First-principles data

4Hb-tantalum(IV) sulfide by r²SCAN+rVV10 -> formation energy -1.20 eV per atom [expt.: TaS2 (hexagonal): formation enthalpy -354 kJ/mol, or -1.223 eV/atom (298 K)]
CaAlSiN3 (Cm) by r2SCAN -> energy above competing phases 30 meV/atom
hexagonal potassium fluorogermanate (P6_3mc, hexagonal) by r2SCAN (remark: without LO-TO splitting) -> highest zone-center phonon frequency 639 cm⁻¹ [expt.: K2GeF6 (P-3m1): highest zone-centre phonon 630 cm⁻¹ (powder, Raman)]
sodium hexafluoroferrate(III) (Na3FeF6) (R3, rhombohedral) by r²SCAN+U -> volume 12.8 Å³ per atom [expt.: Na3FeF6 (P21): volume 12.60 Å³/atom (diffraction)]
T2-W5SiB2 by r2SCAN -> net magnetic moment 0.00 μB per atom
Na3Bi4 (I-43d) by r²SCAN+rVV10 -> net magnetic moment 0.00 μB per atom
Rb2AuAs (Cmcm, orthorhombic) by DD-r²SCANH with spin-orbit coupling -> calculated band gap 1.89 eV
Ag2FeGaTe4 (P-4m2, tetragonal), transition: Néel by r²SCAN+rVV10 fit to orders, Monte Carlo -> Néel temperature by the fit to orders 434 K
HgAsO3 (P-31m, trigonal) by r²SCAN+D4 -> static dielectric constant 11.4
bismuth tribromide (BiBr3) (P2_1/c, monoclinic) by HSE06 -> calculated band gap 3.31 eV
NbFeIr2 (P4/mmm, tetragonal) by r2SCAN -> root-mean-square Fermi velocity 4.61 10⁵ m/s
As5Te7I (Cm, monoclinic) by HSE06 -> calculated band gap 0.58 eV